## pyrochlore Y2Ti2O7
PBE+D3 results
elastic stiffness constant C33: 343 GPa
elastic stiffness constant C44: 98.4 GPa
elastic stiffness constant C66: 98.4 GPa
experimental value: C44 = 97.18 GPa (single crystal, resonant ultrasound spectroscopy)

## Cr (Im-3m)
DFT (PBEsol) results
G_iso: 135 GPa
isotropic Young's modulus: 350 GPa
orientation-averaged Poisson's ratio: 0.295
elastic stiffness constant C11: 540 GPa
elastic stiffness constant C12: 156 GPa
elastic stiffness constant C13: 156 GPa
experimental value: shear modulus = 115 GPa (293 K, isotropic aggregate), Young's modulus = 279 GPa (300 K, bulk), Poisson's ratio = 0.21 (isotropic), C11 = 339.8 GPa (bcc, 298 K), C12 = 67.8 GPa (single crystal, 300 K)